{"formula": "Cr3WSb8", "sg": "P422", "xc": "DFT (r2SCAN)", "DOS within ~0.4 eV of EF [states/eV per atom]": 0.509, "degree of spin polarisation around EF [%]": 24.24, "maximum zone-centre vibrational frequency of the computational cell [cm⁻¹]": 201.0, "maximum site-projected spin moment [μB]": 3.883, "CrSb2–WSb2 mixing energy (I4/mcm endmembers as reference) [meV/atom]": -29.71}
{"formula": "TaNb5C3", "sg": "Cm", "xc": "mBEEF", "DOS within ~0.4 eV of EF [states/eV per atom]": 0.435, "Nb2C–Ta2C mixing energy (P-31m endmembers as reference) [meV/atom]": -1.430}
{"formula": "CoS", "sg": "P4/nmm", "xc": "rVV10", "DOS within ~0.4 eV of EF [states/eV per atom]": 0.884, "degree of spin polarisation around EF [%]": 23.94, "maximum zone-centre vibrational frequency of the computational cell [cm⁻¹]": 359.5, "maximum site-projected spin moment [μB]": 0.432}
{"formula": "ZrAgAl", "sg": "Amm2", "xc": "rev-vdW-DF2", "DOS within ~0.4 eV of EF [states/eV per atom]": 0.688}
{"formula": "Ba2Zn", "sg": "C2/m", "xc": "HISS", "DOS within ~0.4 eV of EF [states/eV per atom]": 0.859}
{"formula": "FeO", "sg": "Cmc2_1", "case": "in the unit cell of CoO", "xc": "DFT-PBEsol", "DOS within ~0.4 eV of EF [states/eV per atom]": 1.082, "maximum zone-centre vibrational frequency of the computational cell [cm⁻¹]": 420.1, "maximum site-projected spin moment [μB]": 3.299, "lab value": "FeO (Fm-3m): ordered moment = 4.03 μB (for Fe, for the composition Fe₀.₉₉O, at 8 K, by neutron diffraction, on a powder)"}
{"formula": "Fe2Pd5Pt", "sg": "I4/mmm", "xc": "hybrid DFT (HSE06)", "DOS within ~0.4 eV of EF [states/eV per atom]": 0.376, "degree of spin polarisation around EF [%]": -38.75, "polycrystalline shear modulus in the Voigt-Reuss-Hill approximation [GPa]": 72.97, "E_Hill [GPa]": 194.2, "maximum zone-centre vibrational frequency of the computational cell [cm⁻¹]": 252.3, "maximum site-projected spin moment [μB]": 3.844}
{"formula": "LiPd2Au9", "sg": "P-3m1", "xc": "TM", "DOS within ~0.4 eV of EF [states/eV per atom]": 0.327}
{"formula": "ordered W0.5Mo0.5Ge0.75Si1.25", "sg": "P4mm", "xc": "optB88-vdW", "DOS within ~0.4 eV of EF [states/eV per atom]": 0.194}
{"formula": "ordered Co2Al2Si0.5Ge0.5", "sg": "C2/m", "xc": "DFT-PBEsol", "DOS within ~0.4 eV of EF [states/eV per atom]": 0.594, "polycrystalline shear modulus in the Voigt-Reuss-Hill approximation [GPa]": 97.32, "E_Hill [GPa]": 244.7, "maximum zone-centre vibrational frequency of the computational cell [cm⁻¹]": 395.4, "Co2Al2Si–Co2Al2Ge mixing energy (P-3m1 endmembers as reference) [meV/atom]": 1.306, "Hill-averaged Poisson ratio": 0.257}
{"formula": "SrLi3", "sg": "Pm-3m", "xc": "DFT (LDA)", "DOS within ~0.4 eV of EF [states/eV per atom]": 0.862}
{"formula": "PdAu3", "sg": "Fmmm", "xc": "r2SCAN+SOC", "DOS within ~0.4 eV of EF [states/eV per atom]": 0.316}